Simulation summary

crystal	space group	theory	calculated minimum direct energy gap [eV]	experiment
InPS4	I222	r2SCAN+D3(BJ)	2.540	InPS4 (I-4): band gap = 3.44 eV